Computed values

Task: estimate the PBEsol result for IrNi7 (space group Fm-3m).
Answer: average volume per atom 10.9 Å³ per atom

Task: estimate the LDA result for Sr2LaNbO6 (strontium lanthanum niobium oxide) (space group R-3, rhombohedral).
Answer: me* 0.80 m₀

Q: What does r2SCAN+D4 give for Cs2InGaSe4 (space group C2)?
A: The direction-averaged hole mass mh (harmonic mean) is 1.339 m₀, the highest zone-center phonon frequency of the computed cell is 265.1 cm⁻¹ and the enthalpy of mixing ΔH_mix from the C2/c end members CsGaSe2 and CsInSe2 is 5.119 meV per atom.

Q: What does PET-OMAD-S (machine-learned potential) give for Ge4SeTe3 (space group P4/mmm, tetragonal) (remark: without LO-TO splitting)?
A: The top zone-centre optical mode is 143 cm⁻¹.

Q: What does optB88-vdW give for Pt3STe3Se2 (space group R3, rhombohedral)?
A: The average DOS within approximately ±0.4 eV of the Fermi level is 0.331 states/eV per atom, the G_Hill is 30.31 GPa, the Young's modulus E in the Hill approximation is 76.52 GPa, the elastic stiffness constant C11 is 152.4 GPa, the elastic stiffness constant C12 is 49.98 GPa and the elastic stiffness constant C13 is 33.37 GPa.

Task: estimate the HSE06 result for anatase (TiO2) (-2% biaxial strain in the (100) plane).
Answer: calculated min. direct gap 3.990 eV
Measurements on unstrained TiO2 (anatase, I41/amd) find a smallest direct gap of 3.98 eV (experiment quoted from earlier work).

Task: estimate the r2SCAN+SOC result for GeSn4C (space group Cm, monoclinic).
Answer: average volume per atom 25.7 Å³ per atom

Task: estimate the DD-RSH-CAM result for NaAgAl2S2Te2 (space group C2, monoclinic).
Answer: calculated min. direct gap 3.229 eV

Task: estimate the PBEsol result for CdZn3S4 (cadmium zinc sulfide) (space group Amm2, orthorhombic) (+1.6% biaxial strain in the (001) plane).
Answer: calculated min. direct gap 1.586 eV
Experimentally, Cd0.25Zn0.75S (alloy, P63mc) has a band gap of 3.2 eV (film, optical absorption).

Task: estimate the HSE06 result for intermetallic YZnNiSn2 (space group I-4m2, tetragonal).
Answer: lowest zone-center optical phonon frequency (negative if imaginary) -44.46 cm⁻¹

Task: estimate the evGW0@r2SCAN result for Sr4HfGe3O12 (space group P-1, triclinic).
Answer: calculated bandgap energy 4.79 eV

Q: What does BLYP give for intermetallic InNiSn (space group F-43m, cubic)?
A: The heat of formation is 0.05 eV atom⁻¹.

Task: estimate the PET-MAD-S 1.6 (machine-learned potential) result for FrLi3S2 (space group P-3m1).
Answer: G_Hill 3.05 GPa, Young's modulus E in the Hill approximation 8.02 GPa, elastic stiffness constant C11 13.77 GPa, elastic stiffness constant C12 7.04 GPa, elastic stiffness constant C13 6.34 GPa and elastic stiffness constant C33 6.27 GPa

Task: estimate the PBEsol result for antiperovskite Li3OBr (space group Pm-3m).
Answer: me* 0.39 m₀

Q: What does PBEsol give for intermetallic Pd4Mo (space group R-3m, rhombohedral)?
A: The average DOS within approximately ±0.2 eV of the Fermi level is 0.732 states/eV per atom, the isotropically averaged Drude plasma energy is 4.087 eV, the ħω_p,ab is 4.263 eV, the intraband plasma energy for polarisation parallel to the c axis is 3.712 eV, the product of resistivity and electron mean free path, averaged over directions is 12.34 10⁻¹⁶ Ω m² and the product of resistivity and electron mean free path in the ab plane is 11.39 10⁻¹⁶ Ω m².

Q: What does PBEsol give for Sr2Hf3S8 (strontium hafnium sulfide) (space group C2/m, monoclinic) (remark: without LO-TO splitting)?
A: The top zone-centre optical mode is 353 cm⁻¹.

Task: estimate the r2SCAN+D3(BJ) result for Ba2SrCaTe4 (barium strontium calcium telluride) (space group Cmmm, orthorhombic).
Answer: average volume per atom 39.2 Å³ per atom

Task: estimate the PBEsol result for Fe2BiSbO8 (space group Immm, orthorhombic) (+0.8% uniaxial strain along [100]).
Answer: maximum atom-resolved spin moment 1.799 μ_B, total energy per atom referenced to zero strain 0.521 meV per atom and uniaxial stress σ (positive in tension) 1.907 GPa

Q: What does PBEsol give for InAl2P2Bi (space group I-4m2, tetragonal) (on the lattice of InAl2P2Sb)?
A: The calculated bandgap energy is 0.45 eV.

Q: What does PET-OMAD-S (machine-learned potential) give for CaMg2Sb2 (calcium magnesium antimonide) (space group P-3m1, trigonal)?
A: The compression modulus is 40 GPa.

Task: estimate the HSE06 result for intermetallic Fe5Ni (space group P4/mmm, tetragonal) (+3% uniaxial strain along [001]) (remark: not the ground state).
Answer: average DOS within approximately ±0.2 eV of the Fermi level 0.412 states/eV per atom, spin polarization near the Fermi level -42.44 %, maximum atom-resolved spin moment 3.227 μ_B, total energy per atom referenced to zero strain 5.276 meV per atom and uniaxial stress σ (positive in tension) 4.123 GPa

Task: estimate the PBEsol result for MgCdZn3SSe4 (space group Cm, monoclinic).
Answer: me* 0.12 m₀

Task: estimate the MVS result for Mo4S3Se3Te2 (space group P3m1, trigonal).
Answer: calculated bandgap energy 0.00 eV

Task: estimate the DD-r2SCANH result for MgHg2Zn2Se5 (magnesium mercury zinc selenide) (space group I-4m2, tetragonal).
Answer: calculated min. direct gap 1.276 eV